First-principles data

Calculations on CsScGeBr6 in P312, #149 with DFT (r2SCAN) (remark: doubtful) yield an electron effective mass of 8.11 electron masses.

Experimentally, Rb2SnCl6 (Fm-3m) has an optical gap of 4.42 eV (powder, diffuse reflectance). Calculations on Rb2SnCl6 in P-3m1 with r²SCAN-L yield a calculated band gap of 2.7 eV.

With DFT (r2SCAN), we obtain for Cd3ZnO4 in P-43m, #215 (+0.5% (110) biaxial strain) a volume of 15 Å³ per atom.

With PET-OMat-S (machine-learned potential), we obtain for Cd6S3Se2Te in P-4m2, #115 an elastic constant C44 of 20.27 GPa, a Poisson's ratio (Hill average) of 0.353, a longitudinal speed of sound in a polycrystal of 3.626 km/s, a transverse speed of sound in a polycrystal of 1.726 km/s and an elastic Debye temperature of 188.2 K.

With optB86b-vdW, we obtain for AgCuAl2 in R3m a volume of 15 Å³ per atom.

Calculations on Rh3Cu6InSn2 in C2/m, #12 (shear strain of +3% between the [010] and [100] directions) with optB86b-vdW yield a density of states within about 0.4 eV of the Fermi level of 0.380 states/eV per atom.

Calculations on Al5PSb4 in R3m, #160 with DFT (PBEsol) yield a bulk modulus of 58 GPa.

Calculations on KNa2SbS2Se2 in Fmm2, #42 with HSE12s yield a calculated band gap of 2.8 eV.

Calculations on Ti4InC2P in P-6m2, #187 with hybrid DFT (HSE06) yield a volume of 14 Å³ per atom.

Calculations on Ca2Os2Ge2C in C2/m, #12 with HSE12s yield a calculated band gap of 0.0 eV.

With PET-OMat-S (machine-learned potential), we obtain for Hf3TiRh4Bi4 in P-43m, #215 a bulk modulus of 136 GPa.

Calculations on Heusler TiRu2Sn in Fm-3m with optPBE-vdW yield a volume of 16 Å³ per atom.

Calculations on Sc2SeTe in C2/m, #12 with HSE12s yield a density of states within about 0.4 eV of the Fermi level of 0.448 states/eV per atom.

With hybrid DFT (HSE06), we obtain for Mo3Pb in Pm-3n, #223 (remark: doubtful: it includes the strain energy of another functional's geometry) a formation energy of 0.4 eV per atom.

Calculations on Li5H4F in C2/m with SevenNet-l3i5 (machine-learned potential) yield a shear modulus (Hill average) of 39.10 GPa, a Young's modulus (Hill average) of 79.62 GPa, a Poisson's ratio (Hill average) of 0.018, a longitudinal speed of sound in a polycrystal of 8.186 km/s, a transverse speed of sound in a polycrystal of 5.735 km/s and an elastic Debye temperature of 924.5 K.

With r²SCAN+SOC, we obtain for LaRh2Si2N in I4/mmm, #139 a volume of 16 Å³ per atom.

With DFT (r2SCAN), we obtain for EuY2O4I in P4/mmm, #123 a shear modulus (Hill average) of 22.95 GPa, a Young's modulus (Hill average) of 61.62 GPa, an elastic constant C11 of 182.7 GPa, an elastic constant C12 of 61.04 GPa, an elastic constant C13 of 20.56 GPa and an elastic constant C33 of 80.41 GPa.

With DFT (PBEsol), we obtain for ZnHfBi in P4/nmm, #129 a calculated band gap of 0.0 eV.

Calculations on Ni2CuSn in P6_3/mmc, #194 with PET-OMat-S (machine-learned potential) yield a lowest optical phonon at the zone centre (negative if imaginary) of 44.32 cm⁻¹.

Calculations on HfTi2GeO8 in C2/m, #12 with DFT (r2SCAN) yield a lattice constant a of 9.149 Å, a lattice constant b of 6.040 Å, a lattice constant c of 4.619 Å, a density of 6.178 g/cm³, a mean distance to the nearest neighbour of 1.930 Å and a β of the conventional cell of 90.45 °.

With SevenNet-l3i5 (machine-learned potential), we obtain for AlB2-type niobium diboride a volume of 9 Å³ per atom.

With hybrid DFT (HSE06), we obtain for LaAlS2 in Pmn2_1, #31 a formation energy of -1.6 eV per atom.

Calculations on In3Ga2P4Sb in R3m, #160 with N12 yield an elastic constant C44 of 25.86 GPa, a Poisson's ratio (Hill average) of 0.284, a Vickers hardness (empirical estimate) of 5.007 GPa, a longitudinal speed of sound in a polycrystal of 4.720 km/s, a transverse speed of sound in a polycrystal of 2.592 km/s and an elastic Debye temperature of 296.0 K.

With PET-OMat-S (machine-learned potential), we obtain for Cu2InAlS2Se2 in C2, #5 a lowest optical phonon at the zone centre (negative if imaginary) of 55.26 cm⁻¹.